WTiSi2 (space group Pmc2_1, #26)
functional: GGA-PBEsol
atomic volume: 14 Å³/atom

InAlN2 (space group P3m1, #156), (11-20)-plane biaxial strain: +2%
functional: GGA-PBEsol
lattice constant a: 3.346 angstrom
lattice parameter c: 5.558 angstrom
mass per unit volume: 5.326 g cm⁻³
average nearest-neighbor distance: 1.969 angstrom
shortest center-to-vertex distance in the N coordination polyhedron: 1.888 angstrom
longest N bond length in the first coordination shell: 2.209 angstrom

Zr2CN (space group P4/mmm, #123), uniaxial strain ε = -1.5% along [001]
functional: GGA-PBEsol
average transverse strain: 0.269 %

SiSb2O7 (space group P6_3/m, #176)
functional: PBEsol+D3
conduction-band effective mass: 0.43 m0

In2CTe (space group R3m)
functional: r²SCAN+rVV10
density of states within about 0.2 eV of the Fermi energy: 0.011 states/eV per atom

BN (space group P-6m2), +4.5% biaxial strain in the (0001) plane
functional: DFT-LDA
calculated direct gap E_g,dir: 3.940 eV
measured: BN (hexagonal (layered), P63/mmc): smallest direct gap = 6.42 eV (film, 300 K, photocurrent excitation spectroscopy)

CoNiGe2 (space group Pmc21), +1% uniaxial strain along [010]
functional: DFT-LDA
longest Co bond length in the first coordination shell: 2.834 angstrom
average transverse strain: -0.312 %

Al2Mo (space group Fm-3m, #225)
functional: DFT-LDA
formation energy from the elements: 0.5 eV per atom